Simulation summary

Q: What does HSE06 hybrid DFT give for a (110)-oriented surface of Ca2V2O7 (calcium vanadium oxide) (C2/m) (16.7 Å thin film)?
A: The theoretical bandgap is 4.9 eV.
Experiment gives bulk Ca2V2O7 (P-1) a band gap of 2.67 eV (powder, UV-visible absorption edge).

Q: What does r2SCAN+D3(BJ) give for ScBr2I (C2/m)?
A: The theoretical bandgap is 2.8 eV.

Task: estimate the GGA-PBEsol result for a (100)-oriented surface of BaAu3Ge (barium gold germanide) (I4mm) (9.5 Å thin film).
Answer: theoretical bandgap 0.0 eV

Q: What does HSE12 give for a (100) film of Pd4AgSn (about 8 Å thick (on the ordered crystal's own axes), with Ni for the outermost Pd)?
A: The theoretical bandgap is 0.0 eV.